compound  symmetry  system  functional  remark  result  experiment
orthorhombic Ga2 Sc1 Zr1  Pmmm, No. 47  -  DFT (PBEsol)  -  lattice constant a 3.044 Å; lattice parameter b 3.925 Å; c 6.055 Å; density 6.326 g/cc; mean nearest-neighbour (NN) spacing 2.904 Å; shortest interatomic contact 2.899 Å  -
trigonal Hf1 N3 Ti1 Zr1  P3m1, No. 156  -  DFT (PBEsol)  -  lattice constant a 3.139 Å; c 7.637 Å  -
hexagonal Ag1 Ba1 Bi1  P6₃/mmc, No. 194  K substitutional on Ba, 1/8 substitution  r2SCAN meta-GGA  -  lattice constant a 4.947 Å; c 9.503 Å; mean distance between the dopant and its 12 nearest neighbours 3.720 Å; volume change per atom 0.120 %  -
rhombohedral C1 In2 O1  R3m, No. 160  -  DFT (PBE)  -  lattice constant a 3.677 Å; c 17.55 Å  -
zinc silicate phase II  -  -  DFT (PBE)  -  lattice constant a 7.124 Å; c 6.519 Å  a = 7.007, c = 6.464 Å (diffraction structure refinement)
Sn2GeSi5  Cmm2  As substituting for Si (site 3 of 3), 1 in 20  DFT (PBEsol)  -  lattice constant a 8.064 Å; lattice parameter b 8.178 Å; c 5.750 Å; mean distance between the dopant and its 4 nearest neighbours 2.564 Å; volume change per atom 0.487 %  -
hexagonal Hf₂S (dihafnium sulfide)  P6₃/mmc, No. 194  N substitutional on S, 1/8 substitution  DFT (PBE)  -  lattice constant a 3.367 Å; c 11.63 Å; mean distance between the dopant and its 6 nearest neighbours 2.440 Å; volume change per atom -2.236 %  -
monoclinic O4 Ti1 W1  Cm, No. 8  Nb substitutional on W (site 1 of 2), doped with 25% niobium  DFT (PBEsol)  -  lattice constant a 12.27 Å; lattice parameter b 3.865 Å; c 6.550 Å; mean distance between the dopant and its 6 nearest neighbours 2.032 Å; volume change per atom 1.813 %  -
trigonal ordered Cd₀.₅Hg₀.₅Te  P3m1, No. 156  -  DFT (PBEsol)  -  lattice constant a 4.597 Å; c 7.536 Å; density 6.841 g/cc; mean nearest-neighbour (NN) spacing 2.817 Å; average distance d_avg from Te to the 4 nearest atoms 2.819 Å  -
Au2Cu  P-3m1  -  DFT (PBEsol)  doubtful  lattice constant a 2.846 Å  -
rhombohedral Ag1 Zr1  R3̄m, No. 166  Hf substitutional on Zr, 1/16 substitution  r2SCAN meta-GGA  -  lattice constant a 3.000 Å; c 15.36 Å; mean distance between the dopant and its 12 nearest neighbours 3.035 Å; volume change per atom -0.098 %  -
trigonal ordered Ge₀.₈₇₅Si₀.₁₂₅  P3m1, No. 156  -  DFT (PBEsol)  -  lattice constant a 3.977 Å; c 13.05 Å  -
tetragonal As2 Cu4 P2 Ti1  P4/mmm, No. 123  S substitutional on P (4-fold site), 1/8 substitution  DFT (PBEsol)  -  lattice constant a 3.509 Å; c 11.60 Å; mean distance between the dopant and its 4 nearest neighbours 2.478 Å; volume change per atom -0.093 %  -
dolomite-type BaB₂TiO₆  -  Sb substitutional on Ti, 1/4 substitution  DFT (PBEsol)  -  lattice constant a 5.053 Å; c 16.78 Å; mean distance between the dopant and its 6 nearest neighbours 2.094 Å; volume change per atom 3.226 %  -
trigonal lithium hexafluorozirconate  -  -  DFT (PBEsol)  -  lattice constant a 4.967 Å; c 4.637 Å  a = 4.98, c = 4.66 Å (diffraction)
orthorhombic ordered Hf₀.₂₅Ti₀.₇₅O₂  Cmmm, No. 65  vanadium substitutional on Ti (site 1 of 2), 1/6 substitution  DFT (PBE)  -  lattice constant a 6.628 Å; lattice parameter b 6.664 Å; c 6.066 Å; mean distance between the dopant and its 6 nearest neighbours 1.958 Å; volume change per atom -0.637 %  -
monoclinic C3 Ge1 Si3 Sn1  Pm, No. 6  -  DFT (PBE)  -  lattice constant a 5.343 Å; lattice parameter b 3.229 Å; c 13.52 Å; density 4.437 g/cc; mean nearest-neighbour (NN) spacing 1.992 Å; angle β between the conventional lattice vectors a and c 90.11 deg  -
MgZn2O3  P3m1  -  DFT (PBE)  -  lattice constant a 3.290 Å; c 15.72 Å  -
orthorhombic FeS (iron(II) sulfide)  Pnma, No. 62  -  DFT (PBE)  -  lattice constant a 5.197 Å; lattice parameter b 3.332 Å; c 5.578 Å; density 6.045 g/cc; mean nearest-neighbour (NN) spacing 2.234 Å; shortest interatomic contact 2.234 Å  FeS (phase not stated): density = 4.84 g/cm³ (293 K)
trigonal S3 Sn1 Te1 Ti1  P3m1, No. 156  P substitutional on S (site 3 of 3), with 16.7% phosphorus and -0.5% equibiaxial strain parallel to (0001) in the ordered crystal's frame  PBE+D3(BJ)  -  lattice constant a 3.588 Å; c 11.95 Å; mean distance between the dopant and its 3 nearest neighbours 2.653 Å; volume change per atom -0.134 %  -
orthorhombic Cd2 Cl3 Hg2 I5  Pmm2, No. 25  -  PBE+D3(BJ)  -  lattice constant a 4.308 Å; lattice parameter b 4.389 Å; c 22.41 Å  -
monoclinic O7 Sc2 Si1 Ti1  Cm, No. 8  -  DFT (PBE)  -  lattice constant a 6.459 Å; lattice parameter b 8.757 Å; c 4.999 Å; density 3.337 g/cc; mean nearest-neighbour (NN) spacing 1.788 Å; angle β between the conventional lattice vectors a and c 102.1 deg  -
monoclinic ordered Ta₀.₂₅Nb₀.₇₅C  C2/m, No. 12  H substitutional on C (next to 4 Nb and 2 Ta), doped with 6.25% hydrogen  DFT (PBEsol)  -  lattice constant a 10.42 Å; lattice parameter b 3.141 Å; c 5.444 Å; mean distance between the dopant and its 6 nearest neighbours 2.295 Å; volume change per atom -0.284 %  -
rhombohedral Al1 Ga1 O3  R3, No. 146  Zn substitutional on Al (site 2 of 2), 1/8 substitution  DFT (PBEsol)  -  lattice constant a 4.924 Å; c 13.74 Å; mean distance between the dopant and its 6 nearest neighbours 2.160 Å; volume change per atom -0.030 %  -
γ-HMnO₂  P2₁/c, No. 14  -  DFT (PBEsol)  not the ground state  lattice constant a 5.254 Å; lattice parameter b 5.171 Å; c 5.260 Å; angle β between the conventional lattice vectors a and c 113.2 deg  a = 5.3, b = 5.278, c = 5.307 Å (on the paper's own axes)
monoclinic Al2 Bi1 Sb1  Pm, No. 6  -  DFT (PBEsol)  -  lattice constant a 7.654 Å; lattice parameter b 4.429 Å; c 10.83 Å  -
hexagonal LuTe (lutetium monotelluride)  P6₃/mmc, No. 194  I substitutional on Te, doped with 12.5% iodine  DFT (PBEsol)  -  lattice constant a 3.942 Å; c 7.827 Å; mean distance between the dopant and its 6 nearest neighbours 3.037 Å; volume change per atom -0.463 %  -
monoclinic Hf3 Se5 Te3 Zr1  Pm, No. 6  I substitutional on Se (site 2 of 5), 1/10 substitution  PBE+D3(BJ)  -  lattice constant a 6.542 Å; lattice parameter b 3.790 Å; c 12.83 Å; mean distance between the dopant and its 3 nearest neighbours 2.956 Å; volume change per atom 1.740 %  -
hexagonal zinc metatitanate  -  -  DFT (PBE)  -  lattice constant a 5.126 Å; c 14.08 Å; density 5.014 g/cc; mean nearest-neighbour (NN) spacing 1.917 Å; shortest interatomic contact 1.884 Å  a = 5.077, c = 13.92 Å (ecandrewsite (ilmenite type), powder), density = 5.16 g/cm³
trigonal S1 Se1 W1  P3̄m1, No. 164  -  PBE+D3(BJ)  -  lattice constant a 3.214 Å; c 24.91 Å; density 8.792 g/cc; mean nearest-neighbour (NN) spacing 2.452 Å; average spacing between neighboring layers 6.226 Å  -
monoclinic Mo1 P3 Ta1 W1  Cm, No. 8  -  DFT (PBEsol)  -  lattice constant a 8.557 Å; lattice parameter b 3.234 Å; c 6.476 Å; angle β between the conventional lattice vectors a and c 101.2 deg  -
HfTiGeSi3  C2  Sb substituting for Ge, 16.7% Sb  r2SCAN meta-GGA  -  lattice constant a 4.985 Å; lattice parameter b 8.574 Å; c 5.056 Å; mean distance between the dopant and its 10 nearest neighbours 2.835 Å; volume change per atom 1.426 %  -